Calculations on ordered ZnSe<sub>0.75</sub>S<sub>0.25</sub> (space group P-43m) with hybrid DFT (HSE06) yield a theoretical direct gap E<sub>g</sub>^dir of 2.50 eV, a theoretical band gap in the presence of spin-orbit coupling of 2.38 eV, a density of 4.93 g/cm³ and an energy relative to competing phases of 8 meV atom⁻¹.
With DFT (r2SCAN), we obtain for Sc<sub>8</sub>CN<sub>3</sub> (space group R-3m) a cell volume per atom of 16 Å3/atom.
Calculations on the (131) surface plane of Zr<sub>3</sub>TlS (space group Cmcm) with r2SCAN+rVV10 yield an E<sub>surf</sub> of 1.6 J m-2.
Calculations on Nb2Te (space group P4/nmm) with r2SCAN+rVV10 yield a particle elongation (Gibbs–Wulff construction) of 1, a degree of flatness of the equilibrium particle shape of 4.43, a Wulff area ratio A<sub>hkl</sub>/A<sub>total</sub> for the dominant form of 69 %, an average surface energy of the equilibrium crystal shape of 0.56 J m-2, a formation energy of a 5 nm nanoparticle of -0.208 eV atom⁻¹ and an equilibrium morphology sphericity of 0.66.
With DFT (r2SCAN), we obtain for the (001) surface plane of AgAsO<sub>2</sub> (space group C2) an E<sub>surf</sub> of 0.3 J m-2.
Calculations on monoclinic hafnium oxide with r2SCAN+rVV10 yield a magnetization M of 0.0 μB per atom.
Calculations on Li at the Y position in orthorhombic yttrium fluoride with the study of a defect (r2SCAN, along one configuration coordinate) yield a full width at half maximum of the defect emission at 300 K of 0.94 eV and a total Huang-Rhys (HR) factor of the defect centre of 78.3.
With r2SCAN+rVV10, we obtain for Sc<sub>5</sub>SbTe<sub>4</sub> (space group R-3m) a heat of formation of -1.3 eV atom⁻¹.
With DFT (PBEsol), we obtain for Sc<sub>5</sub>Zr<sub>3</sub>N<sub>8</sub> (space group R-3m) a cell volume per atom of 11 Å3/atom.
With DFT (PBEsol), we obtain for BiInO<sub>2</sub> (space group P6<sub>3</sub>/mmc) a bulk modulus B<sub>0</sub> of 122 GPa.
Calculations on La<sub>5</sub>Te<sub>7</sub> (space group P-1) with r2SCAN+rVV10 yield a heat of formation of -1.8 eV atom⁻¹.
Calculations on Cs<sub>3</sub>InF<sub>6</sub> (space group Fm-3m) with r2SCAN+rVV10 yield a density of 4.64 g/cm³, an energy relative to competing phases of 20 meV atom⁻¹ and an atomization energy per atom of 4.03 eV atom⁻¹.
Calculations on Li<sub>2</sub>ZnSnS<sub>4</sub> (space group Pc) with DD-r2SCANH with spin-orbit coupling yield a theoretical E<sub>gap</sub> of 4.1 eV. In experiments on it, the band gap is 2.87 eV (powder, diffuse reflectance).
With DFT (r2SCAN), we obtain for NaZr<sub>4</sub>Te<sub>2</sub>Se<sub>6</sub> (space group C2/m) a heat of formation of -1.5 eV atom⁻¹.
Calculations on the (10-2) surface plane of Na<sub>2</sub>CrF<sub>4</sub> (space group P2<sub>1</sub>/c) with DFT (r2SCAN) yield an E<sub>surf</sub> of 0.3 J m-2.
With r2SCANh, we obtain for Mg<sub>16</sub>Zn<sub>7</sub>BeSe<sub>16</sub>S<sub>8</sub> (space group Pm) a theoretical band gap in the presence of spin-orbit coupling of 3.72 eV, a density of 3.49 g/cm³ and an energy relative to competing phases of 35 meV atom⁻¹.
With full matrix elements in PBEsol, on HSE06's bands, we obtain for CdAlAsSe (space group R3m) (carriers: holes) a full-matrix-element hole mobility of 150 cm²/(V s).
Calculations on Mg4CoIn7Sn4As16 (space group I-4) with r2SCAN+rVV10 yield a heat of formation of -0.3 eV atom⁻¹.
Calculations on Ba<sub>3</sub>P<sub>2</sub>O<sub>6</sub> (space group R-3m) (without spin polarization) with DFT (r2SCAN) yield a heat of formation of -2.4 eV atom⁻¹.
Calculations on ordered GaSe<sub>0.5</sub>S<sub>0.5</sub> (space group P-3m1) with HSE06+D3 yield a theoretical E<sub>gap</sub> of 2.0 eV.
Calculations on Mn<sub>4</sub>Co<sub>5</sub>Zn (space group P4/mmm) with DFT (r2SCAN) yield a shear modulus of 105 GPa and an elastic modulus (E) of 265 GPa.
Calculations on the (111) surface of K2Te (space group Fm-3m) with band alignment in G0W0 (on r2SCAN's bands) yield a quasiparticle ionisation energy (IE) from G_0W_0 of 5.11 eV and a depth of the G0W0 conduction band minimum below the vacuum level at the most stable surface of 1.08 eV.
With DFT (r2SCAN), we obtain for Ta<sub>6</sub>CN<sub>2</sub> (space group P-31m) a density of 15.46 g/cm³, an energy relative to competing phases of 21 meV atom⁻¹, an atomization energy per atom of 8.12 eV atom⁻¹ and a DOS(E<sub>F</sub>) of 0.30 per eV per atom.
Calculations on Fe<sub>6</sub>CoGe (space group R-3m) with DFT (r2SCAN) yield a density of 8.21 g/cm³, an energy relative to competing phases of 27 meV atom⁻¹, an atomization energy per atom of 4.65 eV atom⁻¹ and a DOS(E<sub>F</sub>) of 0.46 per eV per atom.